{"formula": "CTiO4", "sg": "F-43m", "xc": "DFT (PBEsol)", "Poisson's ratio (Hill average)": 0.385, "longitudinal speed of sound in a polycrystal [km/s]": 9.386, "transverse speed of sound in a polycrystal [km/s]": 4.056, "elastic Debye temperature [K]": 538.0}
{"formula": "Cd3GaN", "sg": "#221", "xc": "RPBE", "Poisson's ratio (Hill average)": 0.389, "longitudinal speed of sound in a polycrystal [km/s]": 3.334, "transverse speed of sound in a polycrystal [km/s]": 1.421, "elastic Debye temperature [K]": 173.5}
{"formula": "Cu3Au-type Ag3Au", "case": "on the lattice of Ag3In", "xc": "WC", "Poisson's ratio (Hill average)": 0.365, "longitudinal speed of sound in a polycrystal [km/s]": 3.299, "transverse speed of sound in a polycrystal [km/s]": 1.521, "elastic Debye temperature [K]": 194.4}
{"formula": "titanium orthosilicate (TiSiO4)", "sg": "#216", "xc": "AM05", "Poisson's ratio (Hill average)": 0.396, "longitudinal speed of sound in a polycrystal [km/s]": 8.921, "transverse speed of sound in a polycrystal [km/s]": 3.700, "elastic Debye temperature [K]": 453.9}
{"formula": "strontium stannate (SrSnO3)", "sg": "#221", "case": "on the lattice of BaSnO3", "xc": "DFT-LDA", "Poisson's ratio (Hill average)": 0.231, "longitudinal speed of sound in a polycrystal [km/s]": 6.369, "transverse speed of sound in a polycrystal [km/s]": 3.769, "elastic Debye temperature [K]": 521.0}
{"formula": "cubic perovskite CaNbO3", "sg": "Pm-3m", "xc": "DFT (PBE)", "Poisson's ratio (Hill average)": 0.341, "longitudinal speed of sound in a polycrystal [km/s]": 7.550, "transverse speed of sound in a polycrystal [km/s]": 3.712, "elastic Debye temperature [K]": 527.7}
{"formula": "PTO (PbTiO3)", "sg": "#221", "case": "on the lattice of PbZrO3", "xc": "DFT (PBE)", "Poisson's ratio (Hill average)": 0.233, "longitudinal speed of sound in a polycrystal [km/s]": 4.561, "transverse speed of sound in a polycrystal [km/s]": 2.692, "elastic Debye temperature [K]": 362.6, "measured": "unstrained PbTiO3 (phase not stated): Poisson's ratio 0.2 (approximate, ceramic with PbTiO3 main phase); unstrained PbTiO3 (P4mm): Debye temperature 337 K (polycrystal, calorimetric, specific heat)"}
{"formula": "zinc selenide (ZnSe)", "xc": "DFT-LDA", "Poisson's ratio (Hill average)": 0.309, "longitudinal speed of sound in a polycrystal [km/s]": 4.528, "transverse speed of sound in a polycrystal [km/s]": 2.381, "elastic Debye temperature [K]": 285.0, "measured": "Poisson's ratio 0.28 (zinc blende), longitudinal speed of sound 4.37 km/s, transverse speed of sound 2.46 km/s, Debye temperature 271 K (calorimetric, extrapolated to 0 K)"}
{"formula": "B2 HfOs", "xc": "DFT (PBEsol)", "Poisson's ratio (Hill average)": 0.280, "longitudinal speed of sound in a polycrystal [km/s]": 4.754, "transverse speed of sound in a polycrystal [km/s]": 2.629, "elastic Debye temperature [K]": 341.3}
{"formula": "rock-salt YAs", "sg": "Fm-3m", "xc": "DFT (PBEsol)", "Poisson's ratio (Hill average)": 0.233, "longitudinal speed of sound in a polycrystal [km/s]": 5.197, "transverse speed of sound in a polycrystal [km/s]": 3.068, "elastic Debye temperature [K]": 351.9}
{"formula": "NiAg3", "sg": "#221", "xc": "DFT (PBE)", "Poisson's ratio (Hill average)": 0.375, "longitudinal speed of sound in a polycrystal [km/s]": 3.860, "transverse speed of sound in a polycrystal [km/s]": 1.729, "elastic Debye temperature [K]": 230.3}
{"formula": "SnSiO4", "sg": "#216", "xc": "DFT (PBEsol)", "Poisson's ratio (Hill average)": 0.403, "longitudinal speed of sound in a polycrystal [km/s]": 7.323, "transverse speed of sound in a polycrystal [km/s]": 2.953, "elastic Debye temperature [K]": 353.2}
{"formula": "Si3Ge5", "sg": "#215", "xc": "DFT-LDA", "Poisson's ratio (Hill average)": 0.206, "Vickers hardness (empirical estimate) [GPa]": 9.167, "longitudinal speed of sound in a polycrystal [km/s]": 6.072, "transverse speed of sound in a polycrystal [km/s]": 3.694, "elastic Debye temperature [K]": 441.3}
{"formula": "rock-salt silver chloride", "xc": "MS2", "Poisson's ratio (Hill average)": 0.435, "longitudinal speed of sound in a polycrystal [km/s]": 3.240, "transverse speed of sound in a polycrystal [km/s]": 1.102, "elastic Debye temperature [K]": 134.8, "measured": "Poisson's ratio 0.41 (cerargyrite), longitudinal speed of sound 3.132 km/s (rock salt, 293 K, Hill average of single-crystal constants, ultrasonic pulse), transverse speed of sound 1.194 km/s (rock salt, 295 K, Hill average of single-crystal elastic constants, ultrasonic pulse), Debye temperature 161 K (single crystal, from elastic constants)"}
{"formula": "L12 ScIr3", "sg": "Pm-3m", "xc": "DFT (PBE)", "Poisson's ratio (Hill average)": 0.292, "longitudinal speed of sound in a polycrystal [km/s]": 4.886, "transverse speed of sound in a polycrystal [km/s]": 2.648, "elastic Debye temperature [K]": 354.4}
{"formula": "TaMnCoAl", "sg": "F-43m", "xc": "DFT (PBE)", "Poisson's ratio (Hill average)": 0.256, "longitudinal speed of sound in a polycrystal [km/s]": 6.104, "transverse speed of sound in a polycrystal [km/s]": 3.498, "elastic Debye temperature [K]": 490.0}
{"formula": "hafnium carbide (HfC)", "sg": "#225", "case": "on the lattice of TaC", "xc": "DFT (PBE)", "Poisson's ratio (Hill average)": 0.237, "longitudinal speed of sound in a polycrystal [km/s]": 6.931, "transverse speed of sound in a polycrystal [km/s]": 4.067, "elastic Debye temperature [K]": 599.4, "measured": "unstrained HfC (Fm-3m): Poisson's ratio 0.17 (298 K), Debye temperature 553 K (from elastic constants, per gram-atom of alloy)"}
{"formula": "C", "sg": "Fd-3m", "xc": "optB86b-vdW", "Poisson's ratio (Hill average)": 0.076, "Vickers hardness (empirical estimate) [GPa]": 77.75, "longitudinal speed of sound in a polycrystal [km/s]": 17.90, "transverse speed of sound in a polycrystal [km/s]": 12.12, "elastic Debye temperature [K]": 2205, "measured": "Poisson's ratio 0.07 (diamond, indenter), Knoop hardness 7000 kgf/mm² (diamond, natural), longitudinal speed of sound 17.5 km/s (diamond), transverse speed of sound 12300 m/s (diamond), Debye temperature 1840 K (diamond, approximate value)"}
{"formula": "cubic BTO", "xc": "PW91", "Poisson's ratio (Hill average)": 0.234, "longitudinal speed of sound in a polycrystal [km/s]": 7.212, "transverse speed of sound in a polycrystal [km/s]": 4.247, "elastic Debye temperature [K]": 595.6, "measured": "BaTiO3 (P4mm): longitudinal speed of sound 5.47 km/s (ceramic, poled, along poling axis), transverse speed of sound 3160 m/s (298 K, poled ceramic, constant D); BaTiO3 (tetragonal, P4mm): Poisson's ratio 0.332 (293 K, polycrystal average from single-crystal data)"}
{"formula": "SnSi7", "sg": "P-43m", "xc": "r2SCAN meta-GGA", "Poisson's ratio (Hill average)": 0.219, "Vickers hardness (empirical estimate) [GPa]": 9.087, "longitudinal speed of sound in a polycrystal [km/s]": 7.448, "transverse speed of sound in a polycrystal [km/s]": 4.466, "elastic Debye temperature [K]": 527.4}
{"formula": "LaIn3", "sg": "Pm-3m", "xc": "r2SCAN meta-GGA", "Poisson's ratio (Hill average)": 0.269, "longitudinal speed of sound in a polycrystal [km/s]": 3.615, "transverse speed of sound in a polycrystal [km/s]": 2.033, "elastic Debye temperature [K]": 224.2, "measured": "Debye temperature 194 K (calorimetric, specific heat at 1.5-4.2 K)"}
{"formula": "boron nitride (BN)", "sg": "#216", "xc": "DFT (PBEsol)", "Poisson's ratio (Hill average)": 0.123, "Vickers hardness (empirical estimate) [GPa]": 58.84, "longitudinal speed of sound in a polycrystal [km/s]": 16.07, "transverse speed of sound in a polycrystal [km/s]": 10.54, "elastic Debye temperature [K]": 1905, "measured": "Poisson's ratio 0.12 (cubic), Knoop hardness 4700 kgf/mm² (cubic), longitudinal speed of sound 16000 m/s (zinc blende, orientational average, inelastic X-ray scattering), transverse speed of sound 10780 m/s, or 10.78 km/s (zincblende, orientational average, from measured elastic moduli), Debye temperature 1700 K (zincblende)"}
{"formula": "rock-salt scandium arsenide", "sg": "#225", "xc": "DFT (PBEsol)", "Poisson's ratio (Hill average)": 0.241, "longitudinal speed of sound in a polycrystal [km/s]": 5.860, "transverse speed of sound in a polycrystal [km/s]": 3.422, "elastic Debye temperature [K]": 417.1}
{"formula": "GeSiO4", "sg": "F-43m", "xc": "DFT (PBEsol)", "Poisson's ratio (Hill average)": 0.359, "longitudinal speed of sound in a polycrystal [km/s]": 8.787, "transverse speed of sound in a polycrystal [km/s]": 4.124, "elastic Debye temperature [K]": 518.8}
{"formula": "PdTe2", "sg": "Pa-3", "xc": "r2SCAN meta-GGA", "Poisson's ratio (Hill average)": 0.353, "longitudinal speed of sound in a polycrystal [km/s]": 3.659, "transverse speed of sound in a polycrystal [km/s]": 1.744, "elastic Debye temperature [K]": 200.4, "measured": "PdTe2 (layered transition metal dichalcogenide, P-3m1): Debye temperature 212 K (single crystal, calorimetric, relaxation calorimetry)"}
{"formula": "Au2O", "sg": "Pn-3m", "xc": "r2SCAN meta-GGA", "Poisson's ratio (Hill average)": 0.478, "longitudinal speed of sound in a polycrystal [km/s]": 3.067, "transverse speed of sound in a polycrystal [km/s]": 0.622, "elastic Debye temperature [K]": 81.30}
{"formula": "rock-salt scandium nitride", "xc": "DFT (PBE)", "Poisson's ratio (Hill average)": 0.188, "longitudinal speed of sound in a polycrystal [km/s]": 9.807, "transverse speed of sound in a polycrystal [km/s]": 6.081, "elastic Debye temperature [K]": 884.2, "measured": "Debye temperature 721 K"}
{"formula": "Cs2AgLaCl6", "sg": "#225", "xc": "DFT (PBE)", "Poisson's ratio (Hill average)": 0.372, "longitudinal speed of sound in a polycrystal [km/s]": 2.910, "transverse speed of sound in a polycrystal [km/s]": 1.314, "elastic Debye temperature [K]": 136.1}
{"formula": "cubic perovskite cesium zinc trifluoride", "xc": "DFT-LDA", "Poisson's ratio (Hill average)": 0.303, "longitudinal speed of sound in a polycrystal [km/s]": 4.977, "transverse speed of sound in a polycrystal [km/s]": 2.645, "elastic Debye temperature [K]": 364.0}
{"formula": "perovskite barium stannate", "xc": "DFT (PBEsol)", "Poisson's ratio (Hill average)": 0.234, "longitudinal speed of sound in a polycrystal [km/s]": 6.246, "transverse speed of sound in a polycrystal [km/s]": 3.682, "elastic Debye temperature [K]": 502.3, "measured": "Poisson's ratio 0.22 (cubic, ceramic), longitudinal speed of sound 6373 m/s, or 6.373 km/s (cubic, ceramic, ultrasonic pulse-echo), transverse speed of sound 3814 m/s, or 3.814 km/s (ceramic, 95% dense, ultrasonic pulse-echo), Debye temperature 522 K (polycrystal, 95% dense, from elastic constants, ultrasonic pulse-echo sound speeds)"}
{"formula": "B2 nickel monoaluminide", "xc": "DFT (PBEsol)", "Poisson's ratio (Hill average)": 0.305, "longitudinal speed of sound in a polycrystal [km/s]": 6.792, "transverse speed of sound in a polycrystal [km/s]": 3.597, "elastic Debye temperature [K]": 526.2, "measured": "Poisson's ratio 0.313 (polycrystal, 295 K)"}
{"formula": "half-Heusler LuAuSn", "xc": "DFT (PBEsol)", "Poisson's ratio (Hill average)": 0.293, "longitudinal speed of sound in a polycrystal [km/s]": 3.752, "transverse speed of sound in a polycrystal [km/s]": 2.028, "elastic Debye temperature [K]": 234.9}